First-principles data

Calculations on a neutral H interstitial in LiFeO3 in R-3 (40-atom cell) with HSE06 (remark: doubtful) yield a calculated largest eigenvalue gap in the neighborhood of the Fermi level of 1.998 eV. With r2SCAN, we obtain for Co8Li3ZnGe4 in I4/mmm, tetragonal a V/N of 11.2 Å³/atom. Calculations on substitutional Ru on the Rh site in Hf2Ti3Rh in R-3m, rhombohedral (substituted fraction x = 1/4) with r2SCAN yield a unit-cell edge length a of 5.554 Å, a lattice constant c of 12.09 Å, a mean distance between the dopant and its 6 nearest neighbours of 2.553 Å and a relative change in volume per atom of -0.091 %. With r²SCAN+rVV10, we obtain for Cr substituting for Pt in PtN2 in Pa-3 (1 in 8) (remark: doubtful: it includes the strain energy of another functional's geometry) a substitutional energy of -1.21 eV. With r²SCAN+D3(BJ)+SOC, we obtain for the (100) surface of Au4In2SnSb in I4/mmm (14.0 Å film) a work function φ of 4.35 eV. Calculations on an isolated sheet of gallium sesquiselenide (Ga2Se3) in C2/m, monoclinic (1 ML) with HSE06+D3(BJ) yield a conduction band minimum below the vacuum level of 3.61 eV. Calculations on a neutral Ca vacancy in CaMg2PAs in P3m1 (45-atom cell) with MVS (remark: doubtful: the moment doesn't fit the electron count, so bands are partly filled on this k-mesh) yield a total spin magnetic moment of the cell of 1.248 μB and a largest single-site spin moment (m_max) of 0.089 μB. With M08-SO, we obtain for neutral interstitial H in GaAl6P4As3 in R3m, rhombohedral (42-atom simulation cell) a calculated energy gap between occupied and unoccupied states of 0.000 eV. Calculations on F substituting for O (site 3 of 3) in Rb2LiAsO4 in Cmc21 (1 in 24) with r2SCAN (remark: doubtful: the cell isn't fully relaxed) yield a total spin magnetic moment of the cell of 1 μB and a largest single-site spin moment (m_max) of 0.200 μB. Calculations on the SrMgAg5(100) surface in I-4m2, tetragonal (10.8 Å slab) with HISS yield a density of states N(E) averaged over approximately EF ± 0.2 eV of 0.349 states/eV per atom. With r2SCAN, we obtain for a neutral Si vacancy (next to 9 Si, 1 Ti, 2 W and 2 Zr) in ZrTiW2Si8 in C222, orthorhombic (24-atom simulation cell) a density of states N(E) averaged over approximately EF ± 0.4 eV of 0.305 states/eV per atom. Calculations on VNbO4 in Pmma, orthorhombic with HSE06 yield a net magnetic moment μ of 0.33 μB per atom. With HSE06, we obtain for Sr4GeS5 in I4, tetragonal (remark: doubtful: the cell's symmetry or starting geometry may have kept it from a lower structure) a calculated largest eigenvalue gap in the neighborhood of the Fermi level of 3.216 eV and a calculated energy gap between occupied and unoccupied states of 3.216 eV. With GW (G0W0 from r²SCAN), we obtain for the Hg3Zn2Te5(010) surface in Imm2, orthorhombic (11.2 Å slab) a calculated Eg of 1.92 eV. Calculations on Fe11Ni2Co2Pt in P4/mmm, tetragonal (middle impurity pair) with EAM (force field) yield an E_int of the pair (< 0 for attraction) of 0.010 eV. With r2SCAN, we obtain for substitutional Sn on the Hf site (next to 2 S and 4 Se) in a sheet of Hf2Zr3S7Se3 (substituted fraction x = 1/4) an ionisation energy of 6.42 eV. With r2SCAN, we obtain for a neutral Mo-on-Nb antisite in NbMoO4 in I-4m2 (30-atom cell, from the pure elements) a formation enthalpy of 2.52 eV. Calculations on NaInSe2 in R-3m, rhombohedral with PET-OMat-S (machine-learned potential) yield a V/N of 25.0 Å³/atom. In experiments on it, the volume is 23.79 Å³/atom (diffraction). Calculations on Au substituting for Sb (5-fold site) in stibnite Sb2S3 in Pnma (1 in 16) with HSE06 (remark: doubtful: it includes the strain energy of another functional's geometry) yield a substitutional energy of 1.84 eV. Calculations on Sn2Si5C in Cm, monoclinic with PBEsol yield a frequency of the lowest Γ-point optical mode (negative values denote imaginary frequencies) of 62.23 cm-1. Calculations on Si substituting for Sn in AuSnSb2 in I-42d (1 in 8) with MACE-MPA-0 (machine-learned potential) yield a substitutional energy of 0.37 eV. Calculations on the (11-20) face of potassium hexafluorophosphate (KPF6) in R-3, rhombohedral (7.3 Å slab) with vdW-DF-cx yield a conduction band minimum below the vacuum level of 1.18 eV. Calculations on the (100) surface of Au3Ag8 in C2/m (13.1 Å film) with SevenNet-l3i5 (machine-learned potential) yield an E_surf of 0.97 J/m2. With r²SCAN+D3(BJ)-ATM, we obtain for a neutral S vacancy in CuIn2S2Se2 in C2, monoclinic (35-atom supercell, referenced to the pure elements) (remark: doubtful: it includes the strain energy of another functional's geometry) a formation enthalpy of 1.30 eV.